Simulation summary

crystal; space group; case; functional; atomic volume [Å^3/atom]; experimental value
zinc-blende tantalum monocarbide; -; -; GGA-PBEsol; 13.8; TaC (Fm-3m): volume = 11.04 Å³/atom (diffraction)
titanium orthosilicate (TiSiO4); Cmmm; +4.5% uniaxial strain along [001]; revPBE; 9.7; -
SiGe; P-3m1; -3% uniaxial strain along [0001]; GFN1-xTB (tight binding); 22.8; -
In3GaAlN5; R3m; -; GFN1-xTB (tight binding); 15.4; -
Ni3Sn2Bi2; C2/m; +1.5% biaxial strain in the (001) plane; WC; 19.5; -
CsLaTi2Se6; P-6m2; -; GGA-PBEsol; 24.0; -
tetragonal potassium hexachlorostannate(IV); P4/mnc; -1.5% uniaxial strain along [001]; GGA-PBE; 30.0; unstrained K2SnCl6 (P4/mnc): volume = 27.61 Å³/atom (diffraction)
InGa2AlAs4; P-4m2; -; GGA-PBEsol; 24.0; -
TaNb2CN2; C2; +1.2% biaxial strain in the (100) plane; LDA; 10.8; -
Ti3SeS2; Cm; -0.8% uniaxial strain along [100]; GGA-PBEsol; 15.0; -
Ti2O3; R-3c; -; LDA; 9.9; volume = 10.53 Å³/atom (diffraction)
Rb2AgMnF6; Fm-3m; -0.8% uniaxial strain along [111]; PET-OMat-S (machine-learned potential); 16.8; -